First-principles data

[PET-OMat-S (machine-learned potential)] hexagonal Pt6Si2Ge in P-6: ΔEf = -0.54 eV atom⁻¹
[r²SCAN] orthorhombic SnSr2S4 in Ama2, substitutional gallium on the tin site, on 1 of 4 sublattice sites: substitution energy E_sub = 0.81 eV
[PET-OMat-S+D3(BJ) (machine-learned potential)] trigonal GaInSSe in P3m1, neutral missing selenium atom (next to 3 Ga), vs. pure elements, 32 atoms/cell: E_form = 2.91 eV
[HSE06@PBE] hexagonal ZnMgO2 in P-6m2, (11-20) slab, d_slab = 3.5 Å: calculated smallest direct gap = 4.294 eV; vs experiment: ZnMgO2 (alloy, P63mc): band gap 4.5 eV (film)
[PET-MAD-S 1.6+D3(BJ) (machine-learned potential)] Sc3InAlN5 in Cm, (010) surface, 4.5 Å film: surface energy per unit area = 1.44 J m⁻²
[r2SCAN+D3(BJ)] monoclinic In4TeSeS2 in Pm: ΔEf = -0.63 eV atom⁻¹
[GGA-PBE] FeB-type HfSi, (010) slab, d_slab = 7.6 Å: electron work function = 3.58 eV
[LDA] InAl3 in Pmmm, (110) surface, 9.6 Å film: electron work function = 4.13 eV
[LDA] NaCl-type BiY: mean density of states in a window of roughly ±0.2 eV centred on EF = 0.153 states/eV per atom, mean Fermi velocity ⟨vF⟩ = 7.313 10⁵ m/s
[r2SCAN+D3(BJ)] alpha-CdSO4, (100) slab, d_slab = 9.8 Å: ionization potential (IP) = 7.92 eV
[revPBE] tetragonal VTi2C2N in I4mm, (110) slab, d_slab = 6.3 Å: mean density of states in a window of roughly ±0.2 eV centred on EF = 0.337 states/eV per atom
[GGA-PBE] trigonal Al3Sb2As in P3m1, (11-20) slab, d_slab = 4.3 Å: surface energy per unit area = 0.45 J m⁻²
[PET-OMat-S (machine-learned potential)] monoclinic SnNi4Ti4GeSi2 in Pm: volume = 14.3 Å³/atom
[LDA] monoclinic In2Cd3GeO8 in Cm: ΔEf = -1.63 eV atom⁻¹
[LDA] CsCl-type RhFe, (110) slab, d_slab = 4.2 Å (remark: doubtful: it includes the strain energy of another functional's geometry): surface energy per unit area = 2.37 J m⁻²
[GGA-PBEsol] monoclinic AlGa3As3Sb in Cm, (010) slab, d_slab = 4.1 Å: ionization potential (IP) = 5.23 eV
[GGA-PBE] hexagonal Li2CSe3 in P6_3/mcm, substitutional boron on the carbon site, with 16.7% boron (remark: doubtful): mean density of states in a window of roughly ±0.4 eV centred on EF = 0.212 states/eV per atom
[GGA-PBEsol] AlFe2B2 MAB phase: lattice parameter a = 2.901 angstrom, b-axis lattice constant = 11.01 angstrom, unit cell dimension c = 2.813 angstrom, ρ_calc = 5.928 g/cm³, ⟨dNN⟩ = 2.001 angstrom, shortest nearest-neighbor distance = 1.744 angstrom; vs experiment: a = 2.924, b = 11.033, c = 2.87 Å (polycrystal, on the paper's own axes)
[GGA-PBE] α-GeSe in Pnma, 2D sheet, 1-layer-thick film: calculated band gap = 1.13 eV; vs experiment: GeSe (Pnma): band gap 1.26 eV (nanostructure, 4 layers, diffuse reflectance)
[MACE-MPA-0 (machine-learned potential)] tetragonal AgTeSe2 in I4/mmm: Voigt–Reuss–Hill shear modulus = 22.87 GPa, E_VRH = 60.67 GPa, highest Gamma-point phonon wavenumber of the calculated cell = 132.5 cm-1, Poisson's ratio νH in the Hill approximation = 0.326, longitudinal acoustic velocity (polycrystalline average) = 3.610 km s⁻¹, polycrystalline transverse sound velocity = 1.833 km s⁻¹
[AM05] orthorhombic Al3NP2 in C222, neutral nitrogen antisite on the phosphorus site (site 1 of 3), vs. pure elements, 24 atoms/cell (remark: doubtful: it includes the strain energy of another functional's geometry): E_form = -0.86 eV
[GGA-PBE] trigonal Ru2CaBa3O9 in P-3m1, neutral missing barium atom (site 1 of 2), vs. pure elements, 30 atoms/cell (remark: doubtful: it includes the strain energy of another functional's geometry): E_form = 6.01 eV
[SCAN] Fe2P-type Pt2Ge, (10-10) slab, d_slab = 11.7 Å (remark: doubtful: it includes the strain energy of another functional's geometry): surface energy per unit area = 1.53 J m⁻²
[MACE-MPA-0+D3(BJ) (machine-learned potential)] In3Al3Sb3PAs2 in Cm: Voigt–Reuss–Hill shear modulus = 22.75 GPa, E_VRH = 60.51 GPa, highest Gamma-point phonon wavenumber of the calculated cell = 385.6 cm-1, ΔE_mix vs. Cm In3Al3P4As2 and Cm In3Al3Sb4As2 = 11.46 meV per atom, Poisson's ratio νH in the Hill approximation = 0.330, empirical Vickers hardness estimate = 3.436 GPa
[GGA-PBEsol] alpha-TeO2 in P4_12_12: calculated largest energy gap near the Fermi level = 2.912 eV, calculated gap between the highest occupied and lowest unoccupied levels = 2.912 eV; vs experiment: optical gap 3.75 eV (α)
[GGA-PBEsol] trigonal CaZn2AsBi in P3m1, neutral missing zinc atom (4-fold site), supercell size: 30 atoms: mean density of states in a window of roughly ±0.4 eV centred on EF = 0.171 states/eV per atom
[LDA] cubic Rh4CdZnO8 in F-43m: volume = 11.2 Å³/atom
[RPBE] Ti2VPt in Fm-3m, neutral V vacancy, 32-atom cell: mean density of states in a window of roughly ±0.4 eV centred on EF = 0.924 states/eV per atom, spin polarisation in the vicinity of the Fermi level = -37.16 %, net magnetic moment of the simulation cell (spin only) = 5.632 μB, maximum site-projected spin moment = 1.072 μB
[r²SCAN] KBi2 in Fd-3m, neutral O interstitial, 24-atom cell (remark: doubtful: the k-mesh, or the interpolation on it, may be too coarse): mean density of states in a window of roughly ±0.4 eV centred on EF = 0.302 states/eV per atom
[GGA-PBEsol] TaNbAsP in Imm2: mean density of states in a window of roughly ±0.4 eV centred on EF = 0.238 states/eV per atom
[PBE0@PBE] orthorhombic Al2InN3 in Cmc2_1, (110) slab, d_slab = 14.7 Å: calculated smallest direct gap = 3.575 eV
[RPBE] SnIn2, (001)-oriented slab, ~7 Å thick ({110} of the parent tetragonal lattice): electron work function = 3.86 eV